{"compound": "Ca2LaTaO6", "space_group": "R-3", "method": "r2SCAN+rVV10", "atomic volume [Å3/atom]": 14.3}
{"compound": "LaNbGe", "space_group": "P4/nmm", "method": "PET-OMat-S (machine-learned potential)", "atomic volume [Å3/atom]": 24.0}
{"compound": "NaInGa2S4", "space_group": "I4/m", "method": "MS1", "formation energy per atom [eV atom⁻¹]": -0.69}
{"compound": "ZnB2O4", "space_group": "C2/c", "method": "PBEsol+U", "harmonic mean of the directional hole effective masses [m₀]": 2.595, "Hill shear modulus [GPa]": 86.15, "VRH-averaged elastic modulus E [GPa]": 219.5, "isotropic Poisson ratio (VRH)": 0.274, "polycrystalline longitudinal sound velocity [km/s]": 7.658}
{"compound": "B3P2Sb", "space_group": "P3m1", "method": "GW (G₀W₀@HSE06)", "calculated smallest direct gap [eV]": 2.056}
{"compound": "LuGdO4", "space_group": "Cm", "method": "DFT-PBEsol", "formation energy per atom [eV atom⁻¹]": -2.98}
{"compound": "In2Te3", "space_group": "R-3c", "method": "DFT-r2SCAN", "average DOS within approximately ±0.2 eV of the Fermi level [states/eV per atom]": 0.117}
{"compound": "VHfCN", "space_group": "I41md", "method": "DFT (LDA)", "average DOS within approximately ±0.2 eV of the Fermi level [states/eV per atom]": 0.545}
{"compound": "CrNiSe2", "space_group": "P-31m", "method": "DFT-r2SCAN", "remark": "not the ground state; doubtful; without LO-TO splitting", "ω_max(Γ) [cm⁻¹]": 237}
{"compound": "hexagonal La2O3", "space_group": "P-3m1", "method": "DFT-PBEsol", "remark": "without LO-TO splitting", "ω_max(Γ) [cm⁻¹]": 439, "observed": "highest zone-centre phonon = 408 cm⁻¹ (single crystal, Raman spectroscopy)"}
{"compound": "Rb2Na2MgZn3As4", "space_group": "Fmm2", "system": "at 4.5 GPa", "method": "r2SCAN+D3(BJ)", "calculated band-gap energy [eV]": 1.00}
{"compound": "BTaO4", "space_group": "F-43m", "method": "HSEsol", "remark": "doubtful", "harmonic mean of the directional hole effective masses [m₀]": 1.802}
{"compound": "BaPbS2", "space_group": "Pm", "system": "on the lattice of BaSnS2", "method": "DD-PBE0+SOC", "calculated band-gap energy [eV]": 1.56}
{"compound": "SnPtS2TeSe", "space_group": "C2/m", "system": "-1.2% uniaxial strain along [010]", "method": "r2SCAN+D3(BJ)", "frequency of the lowest Γ-point optical mode (negative values denote imaginary frequencies) [cm⁻¹]": 69.41}
{"compound": "Ba2HfZrN4", "space_group": "I-4", "method": "DFT-PBEsol", "polycrystalline longitudinal sound velocity [km/s]": 4.358, "v_t (polycrystal) [km/s]": 2.094, "Θ_D (elastic) [K]": 263.9}
{"compound": "V2MoPd", "space_group": "P4/mmm", "method": "vdW-DF2", "formation energy per atom [eV atom⁻¹]": -0.10}
{"compound": "NbZn2Ga", "space_group": "P4/mmm", "method": "BEEF-vdW", "frequency of the lowest Γ-point optical mode (negative values denote imaginary frequencies) [cm⁻¹]": 142.0}
{"compound": "HfSe2", "space_group": "I-42d", "method": "DFT-r2SCAN", "ρ_calc [g/cc]": 5.552, "mean distance to the closest neighbouring atom [Å]": 2.515, "a [Å]": 6.053, "cell parameter along the c axis [Å]": 10.99, "average nearest-neighbor distance at the 4-coordinate Hf site [Å]": 2.515, "observed": "HfSe2 (P-3m1): density = 7.46 g/cm³"}
{"compound": "AgAuBr2Cl2", "space_group": "P-1", "system": "-1.5% biaxial strain in the (001) plane", "method": "rVV10", "strain-induced change in total energy [meV/atom]": 0.873, "mean in-plane stress (negative in compression) [GPa]": -0.368}
{"compound": "In2Au2Pd", "space_group": "P-3m1", "method": "DFT-r2SCAN", "average DOS within approximately ±0.2 eV of the Fermi level [states/eV per atom]": 0.353, "Drude ħω_p (rms average over x, y and z) [eV]": 7.474, "intraband plasma energy for polarisation parallel to the basal plane [eV]": 7.366, "bare c-axis plasma frequency ω_p,c [eV]": 7.684, "directionally averaged resistivity–mean free path product [10⁻¹⁶ Ω m²]": 10.06, "resistivity–mean free path product in the basal plane [10⁻¹⁶ Ω m²]": 10.05}
{"compound": "TaCo2P2", "space_group": "P-3m1", "method": "MS0", "formation energy per atom [eV atom⁻¹]": -0.52}
{"compound": "IrPTe", "space_group": "P2_13", "method": "DFT-HSE06", "m_e* [m₀]": 0.61}
{"compound": "Ca2BiBr", "space_group": "R-3m", "system": "+2% uniaxial strain along [0001]", "method": "DFT-PBEsol", "atomic volume [Å3/atom]": 32.0}
{"compound": "zinc-blende SnC", "space_group": "F-43m", "method": "DFT-r2SCAN", "enthalpy of mixing ΔH_mix with respect to pure Fd-3m carbon and Fd-3m tin [meV/atom]": 696.7}